Computed values

With DFT (LDA), we obtain for W$_3$MoS$_4$Te$_4$ (#6) (+1% uniaxial deformation along [010]) a volume of 21 Å³ per atom.
Calculations on Sn7Si (P3m1) with PET-OMAD-S (machine-learned potential) yield a volume of 33 Å³ per atom.
With PBE+D3(BJ), we obtain for TaWS$_4$ (#187) a volume of 18 Å³ per atom.
With PET-OMat-S (machine-learned potential), we obtain for Zn$_3$As$_2$ (#206) (under biaxial strain of +2% in the (001) plane) a volume of 22 Å³ per atom. In the lab, unstrained Zn3As2 (Pn-3m) shows a volume of 19.61 Å³/atom (diffraction).